{"formula": "SiNCl", "sg": "No. 29", "xc": "r²SCAN", "bulk modulus B_0 [GPa]": 30}
{"formula": "MnFe2Co", "sg": "No. 139", "xc": "r²SCAN", "bulk modulus B_0 [GPa]": 151}
{"formula": "MgSc2ZrO6", "sg": "No. 146", "xc": "r²SCAN", "bulk modulus B_0 [GPa]": 174}
{"formula": "NbMn4Ga2C3", "sg": "No. 166", "xc": "r²SCAN", "bulk modulus B_0 [GPa]": 165}
{"formula": "ZrOTe", "sg": "No. 129", "xc": "r²SCAN+rVV10", "bulk modulus B_0 [GPa]": 56}
{"formula": "K2Fe2Si2O7(O2)", "sg": "P-1", "xc": "r²SCAN", "bulk modulus B_0 [GPa]": 32}
{"formula": "Sc5Co4Pd6Al4Sb", "sg": "I-4", "xc": "r²SCAN", "bulk modulus B_0 [GPa]": 132}
{"formula": "TaBeB", "sg": "No. 189", "xc": "r²SCAN", "bulk modulus B_0 [GPa]": 236}
{"formula": "BeMoO3", "sg": "No. 4", "xc": "r²SCAN", "bulk modulus B_0 [GPa]": 246}
{"formula": "Y2MnNiSi2", "sg": "P21/m", "xc": "r²SCAN", "bulk modulus B_0 [GPa]": 97}
{"formula": "Mg3TiN3", "sg": "No. 194", "xc": "r²SCAN", "bulk modulus B_0 [GPa]": 147}
{"formula": "CuFeVO5", "sg": "C2/c", "xc": "r²SCAN", "bulk modulus B_0 [GPa]": 112}
{"formula": "Mn2ZnAl", "sg": "P4/mmm", "xc": "r²SCAN", "bulk modulus B_0 [GPa]": 95}
{"formula": "Na2MnP5O15", "sg": "No. 11", "xc": "r²SCAN+U", "bulk modulus B_0 [GPa]": 37}
{"formula": "Sc6V6C2NH", "sg": "No. 46", "xc": "r²SCAN", "bulk modulus B_0 [GPa]": 85}
{"formula": "Ti2BS", "sg": "No. 194", "xc": "GGA-PBEsol", "bulk modulus B_0 [GPa]": 168}
{"formula": "calcio-olivine (calcium orthosilicate)", "xc": "r²SCAN", "bulk modulus B_0 [GPa]": 99, "lab value": "Ca2SiO4 (P21/c): bulk modulus = 103 GPa (powder)"}
{"formula": "Li8Mn3Si4O15", "sg": "No. 4", "xc": "r²SCAN+U", "bulk modulus B_0 [GPa]": 89}
{"formula": "Zn3TeSe2", "sg": "No. 119", "xc": "r²SCAN+rVV10", "bulk modulus B_0 [GPa]": 62}
{"formula": "Tl2YOsO7", "sg": "No. 65", "xc": "r²SCAN", "bulk modulus B_0 [GPa]": 168}
{"formula": "Fe4Os3Ir9", "sg": "No. 223", "xc": "r²SCAN", "bulk modulus B_0 [GPa]": 309}
{"formula": "Fe4In2O9", "sg": "R-3c", "xc": "r²SCAN+U", "bulk modulus B_0 [GPa]": 189}
{"formula": "NiIr6Ge14", "sg": "No. 229", "xc": "r²SCAN", "bulk modulus B_0 [GPa]": 161}
{"formula": "Ti3Si", "sg": "P42/n", "xc": "GGA-PBEsol", "bulk modulus B_0 [GPa]": 139}